Simulation summary

Calculations on Ti2Al3Si in Pm with GGA-PBEsol yield a calculated band gap Eg of 0.00 eV.

Calculations on the (010) facet of BiSeI (bismuth selenoiodide) in Pnma (8.5-Å-thick slab) with LDA yield a calculated band gap Eg of 1.81 eV. In experiments on bulk BiSeI (Pnma), the band gap is 1.31 eV (single crystal, optical measurement).